{"formula": "Sc2SnC MAX phase", "xc": "r²SCAN+rVV10", "shear elastic modulus [GPa]": 70.8, "Young's modulus of elasticity [GPa]": 173}
{"formula": "KZrS2", "sg": "No. 166", "xc": "r²SCAN+rVV10", "shear elastic modulus [GPa]": 40, "Young's modulus of elasticity [GPa]": 100}
{"formula": "W2Si", "sg": "No. 70", "xc": "DFT-PBEsol", "shear elastic modulus [GPa]": 156, "Young's modulus of elasticity [GPa]": 398}
{"formula": "Mn5Co3", "sg": "Cmmm", "xc": "DFT-r2SCAN", "shear elastic modulus [GPa]": 99, "Young's modulus of elasticity [GPa]": 241}
{"formula": "AlSiO3", "sg": "No. 162", "xc": "DFT-r2SCAN", "shear elastic modulus [GPa]": 97, "Young's modulus of elasticity [GPa]": 244}
{"formula": "ZrRhAs", "sg": "No. 216", "xc": "DFT-r2SCAN", "shear elastic modulus [GPa]": 64, "Young's modulus of elasticity [GPa]": 169}
{"formula": "Mn2CoB2", "sg": "No. 65", "xc": "DFT-r2SCAN", "shear elastic modulus [GPa]": 163, "Young's modulus of elasticity [GPa]": 391}
{"formula": "BaLa4Cu4FeO13", "sg": "No. 83", "xc": "r²SCAN+rVV10", "shear elastic modulus [GPa]": 71, "Young's modulus of elasticity [GPa]": 184}
{"formula": "Y2SiSe", "sg": "No. 141", "xc": "r²SCAN+rVV10", "shear elastic modulus [GPa]": 51, "Young's modulus of elasticity [GPa]": 126}
{"formula": "NdIr3Ga2", "sg": "No. 191", "xc": "DFT-r2SCAN", "shear elastic modulus [GPa]": 94.1, "Young's modulus of elasticity [GPa]": 242}
{"formula": "BaMg2Cu2", "sg": "C2/m", "xc": "DFT-r2SCAN", "shear elastic modulus [GPa]": 18, "Young's modulus of elasticity [GPa]": 47}
{"formula": "Rh2Cd5", "sg": "No. 55", "xc": "DFT-r2SCAN", "shear elastic modulus [GPa]": 34.7, "Young's modulus of elasticity [GPa]": 94}
{"formula": "boehmite (aluminium oxide hydroxide)", "sg": "No. 36", "xc": "r²SCAN+rVV10", "shear elastic modulus [GPa]": 77, "Young's modulus of elasticity [GPa]": 189, "observed": "AlO(OH) (Pmn21): shear modulus = 145.2 GPa (single crystal, Brillouin scattering)"}
{"formula": "protactinium mononitride", "sg": "No. 225", "xc": "DFT-PBEsol", "shear elastic modulus [GPa]": 98, "Young's modulus of elasticity [GPa]": 259}
{"formula": "ZrRhSn", "sg": "No. 190", "xc": "DFT-r2SCAN", "shear elastic modulus [GPa]": 68, "Young's modulus of elasticity [GPa]": 179}
{"formula": "lead disulfide", "sg": "No. 164", "xc": "r²SCAN+rVV10", "shear elastic modulus [GPa]": 15, "Young's modulus of elasticity [GPa]": 40}
{"formula": "FeCo2", "sg": "P4/mmm", "xc": "DFT-r2SCAN", "shear elastic modulus [GPa]": 115, "Young's modulus of elasticity [GPa]": 289}
{"formula": "ilmenite-type zinc metatitanate", "xc": "DFT-r2SCAN", "shear elastic modulus [GPa]": 63, "Young's modulus of elasticity [GPa]": 170}
{"formula": "Cu5Cr2O10", "sg": "P-1", "xc": "r²SCAN+U", "shear elastic modulus [GPa]": 35, "Young's modulus of elasticity [GPa]": 90}
{"formula": "RbGeICl2", "sg": "Cm", "xc": "r²SCAN+rVV10", "shear elastic modulus [GPa]": 7, "Young's modulus of elasticity [GPa]": 19}
{"formula": "BaNiGe", "sg": "No. 62", "xc": "DFT-r2SCAN", "shear elastic modulus [GPa]": 22, "Young's modulus of elasticity [GPa]": 57}
{"formula": "Sr2Ga2O5", "sg": "No. 61", "xc": "DFT-r2SCAN", "shear elastic modulus [GPa]": 45, "Young's modulus of elasticity [GPa]": 113}
{"formula": "Ca6ZrO8", "sg": "No. 225", "xc": "r²SCAN+rVV10", "shear elastic modulus [GPa]": 75, "Young's modulus of elasticity [GPa]": 184}
{"formula": "Sc5AsSe4", "sg": "No. 71", "xc": "DFT-r2SCAN", "shear elastic modulus [GPa]": 49, "Young's modulus of elasticity [GPa]": 124}